Computed values

formula, space group, case, functional, remark, result, lab value
HfSn2S4Se2, "Cm, No. 8", -1.2% (001) biaxial strain, rVV10, -, "energy relative to the unstrained cell 2.820 meV/atom; mean in-plane stress, positive in tension -1.545 GPa", -
Heusler FeCo2Ge, -, uniaxially strained by +1.6% along [111], DFT-r2SCAN, -, volume 11.7 Å³ per atom, -
KLi3AgNBr2, "R3m, No. 160", -, DFT-r2SCAN, -, density 3.531 g/cm³; mean distance to the nearest neighbour 2.400 Å; lattice constant a 4.107 Å; lattice constant c 32.98 Å; mean distance from Li to its nearest neighbour 2.067 Å; mean distance from Ag to its nearest neighbour 2.375 Å, -
SrMgZnAl2, "Imm2, No. 44", -, DFT-PBEsol, -, longitudinal speed of sound in a polycrystal 5.293 km/s; transverse speed of sound in a polycrystal 3.150 km/s; elastic Debye temperature 369.3 K, -
In4AlPSb4, "R3m, No. 160", -, PET-MAD-S 1.6 (machine-learned potential), -, elastic constant C44 20.18 GPa; Poisson's ratio (Hill average) 0.293; Vickers hardness (empirical estimate) 3.447 GPa; longitudinal speed of sound in a polycrystal 3.861 km/s; transverse speed of sound in a polycrystal 2.089 km/s; elastic Debye temperature 218.9 K, -
InAlPSb, "P-4m2, No. 115", -, DFT-r2SCAN, -, electron effective mass 0.10 electron masses, -
TiSiP2, "Pm, No. 6", -, PET-OMAD-S (machine-learned potential), -, formation energy -0.68 eV per atom, -
CaAl2O4, "P21/m, No. 11", "+2.4% strain along the [100] axis, no transverse cell relaxation", DFT-r2SCAN, -, "energy relative to the unstrained cell 7.726 meV/atom; uniaxial stress, positive in tension 9.778 GPa", -
TaMoIr2, "Cmmm, No. 65", -, PET-OMAD-S (machine-learned potential), without LO-TO splitting, highest zone-center phonon 214 cm⁻¹, -
Sc2InAlN4, "P3m1, No. 156", -, DFT-PBEsol, -, elastic constant C13 122.2 GPa; elastic constant C33 152.4 GPa; elastic constant C44 58.64 GPa; Poisson's ratio (Hill average) 0.349; longitudinal speed of sound in a polycrystal 6.951 km/s; transverse speed of sound in a polycrystal 3.351 km/s, -
fluorite-type PtSn2, -, -, optB86b-vdW, without LO-TO splitting, highest zone-center phonon 139 cm⁻¹, -
VNi, "P21/m, No. 11", uniaxially strained by +0.8% along [010], MEAM (force field), without LO-TO splitting, highest zone-center phonon 345 cm⁻¹, -
MgCdAl4O8, "F-43m, No. 216", -, DFT-HSE06, -, calculated band gap 5.39 eV, -
Au4AgIn, "C2/m, No. 12", -, r2SCAN+SOC, -, volume 17.9 Å³ per atom, -
LiScS2, "P-3m1, No. 164", -, DFT-r2SCAN, -, formation energy -2.02 eV per atom, -
InGa3N4, "Amm2, No. 38", -1% (001) biaxial strain, PET-OMAD-S (machine-learned potential), -, volume 12.3 Å³ per atom, -
Hf4Si2CN, "P-3m1, No. 164", -, DFT-PBEsol, -, formation energy -1.05 eV per atom, -
AuHg2GaTe4, "I-42m, No. 121", -, DFT-HSE06, -, formation energy -0.30 eV per atom, -
Zr3CuAl3Sn2, "P-62m, No. 189", -, PET-MAD-S 1.6 (machine-learned potential), -, bulk modulus 105 GPa, -
ZnBiBr, Cmcm, -, r2SCAN+D3(BJ), -, formation energy -0.49 eV per atom, -
VMnAl2, "F-43m, No. 216", uniaxially strained by -2% along [110], DFT-PBEsol, -, volume 12.5 Å³ per atom, -
PbRuTeO6, P312, +2% biaxial strain in the (0001) plane, DFT-HSE06, -, calculated band gap 1.80 eV, -
LaNaOSe, P4/nmm, -, MS1, doubtful, hole mass (harmonic mean over directions) 0.741 m_e, -
Nb3MoRu2, "P4/mmm, No. 123", -, DFT-r2SCAN, -, resistivity from phonons at 300 K (in the basal plane) 64.99 μΩ cm; resistivity from phonons at 300 K (along c) 87.78 μΩ cm; electron-phonon coupling constant λ 1.406; electrons' mean free path at 300 K 3.492 nm, -
Cs2ThPbSeS3, Pm, -, SG4, -, calculated band gap 1.73 eV, -
GaAl2As2Sb, "I-4m2, No. 119", P = 1.5 GPa, DFT-r2SCAN, -, mean lattice thermal conductivity at 300 K 37.31 W/(m K); lattice thermal conductivity across the c axis at 300 K 40.36 W/(m K); mean lattice thermal conductivity at 300 K with a single isotope of each element 38.00 W/(m K), -
MgCd2S2Se, "Imm2, No. 44", -, DFT-HSE06, -, calculated band gap 2.39 eV, -
WTlOI4, "C2/m, No. 12", -, r2SCAN+rVV10, -, volume 30.8 Å³ per atom, -
Cd2AuAg, "Fm-3m, No. 225", -, r2SCAN+SOC, -, volume 18.6 Å³ per atom, volume = 18.35 Å³/atom (diffraction)
LaAl2SiSn, P3m1, -, r2SCAN+SOC, -, formation energy -0.38 eV per atom, -
PdF3, "R-3c, No. 167", -, DFT-r2SCAN, -, calculated band gap 0.00 eV, -
chalcopyrite CuAlTe2, -, -, PBEsol+U, -, calculated band gap 1.50 eV, band gap = 2.06 eV